We ran LDA on Hf2CrSi6 [C222] (remark: doubtful: it includes the strain energy of another functional's geometry) and found that its E_f is -0.5 eV per atom.
We ran LDA on C28H24N2O4S4 [P-1] and found that its calculated direct band gap is 1.293 eV.
When Ru2CoAl2 [I4/mmm] is calculated with PET-OMat-S (machine-learned potential), the c44 is 118.9 GPa, the Poisson's ratio (Voigt–Reuss–Hill average) is 0.302, the longitudinal wave speed cL in a polycrystal is 5.988 km/s, the polycrystalline transverse sound velocity is 3.191 km/s and the Debye temperature from elastic wave velocities is 446.1 K.
When PtS2 [R-3m] (at 8 GPa) is calculated with GW (G₀W₀@r2SCAN), the calculated band gap is 1.6 eV. Experiment gives PtS2 (P-3m1) at ambient pressure a band gap of 0.95 eV.
We ran LDA on TaWS5 [C2/c] and found that its calculated band gap is 0.0 eV.
We ran LDA on Ba3GeO [Pm-3m] and found that its softest optical mode frequency at q = 0 (negative if unstable) is 14.42 1/cm.
When Hg5Cu3 [P4/mmm] is calculated with r2SCAN (remark: doubtful), the lattice constant c is 15.55 angstrom.
We ran PBEsol on Sc3RuCoGa4 [P-6] ((0001) biaxial strain, ε = -0.8%) and found that its mean atomic volume is 16 Å³/atom.
When Ag3CuBr8 [R-3m] is calculated with BLYP, the calculated band gap is 0.0 eV.
When CrTeBr [C2/m] is calculated with HSE06, the maximum atom-resolved spin moment is 3.409 μB.
We ran M05-2X on Cd3Zn4Te7 [Cm] and found that its calculated band gap is 4.2 eV.
When ZrFe6Ge4Si2 [P6/mmm] is calculated with PET-OMat-S (machine-learned potential) (remark: without LO-TO splitting), the ω_max(Γ) is 411 1/cm.
When CaMgHg2Zn3S7 [Cm] (under 2 GPa) is calculated with HSE06, the mean atomic volume is 23 Å³/atom.
When La2YAlO6 [R-3] is calculated with r2SCAN, the E_f is -3.7 eV per atom.
We ran rMS-RPBEl on MgTiZnGa [Pmmm] and found that its mean atomic volume is 16 Å³/atom.
When Ca2ZnO3 [Immm] is calculated with PBEsol (remark: without LO-TO splitting), the ω_max(Γ) is 464 1/cm.
When bct indium metal is calculated with r2SCAN, the density of states within about 0.2 eV of the Fermi energy is 0.389 states/eV per atom and the average Fermi velocity is 16.68 10⁵ m/s.
We ran r2SCAN on Ti2FeIr2CuGa2 [P-4m2] (-0.5% biaxial strain in the (001) plane) and found that its density of states within about 0.2 eV of the Fermi energy is 0.383 states/eV per atom, its near-EF spin polarization is 15.84 %, its maximum atom-resolved spin moment is 1.989 μB, its ΔE vs. the undeformed cell is 0.611 meV/atom and its average in-plane normal stress (+ tensile, − compressive) is -1.437 GPa.
When WSe2 (tungsten(IV) selenide) [P-6m2] (under 4 GPa) is calculated with GFN1-xTB (tight binding) (remark: doubtful), the harmonic mean of the directional hole effective masses is 0.736 mₑ. Measurements on WSe2 (1H monolayer, P63/mmc) find a hole mass of 0.4 m_e (monolayer, doped, scanning SET compressibility).
When NaCaAs [F-43m] is calculated with PET-MAD-S 1.6 (machine-learned potential), the mean atomic volume is 27 Å³/atom.
When In3Al2N4Sb [R3m] (under 1.5 GPa) is calculated with PBEsol, the calculated band gap is 0.0 eV.
When ScTaCoZn [P4mm] is calculated with MACE-MPA-0 (machine-learned potential), the K0 is 109 GPa.
When BaMn2Si2 [I4/mmm] is calculated with HSE12 (remark: doubtful: it relaxed to a cell whose proportions differ from the given one's by over 8%), the net spin moment is 0.0 μ_B/atom.
When Bi3As5Te6 [Pm] ((001) biaxial strain, ε = -1%) is calculated with r2SCAN, the mean atomic volume is 30 Å³/atom.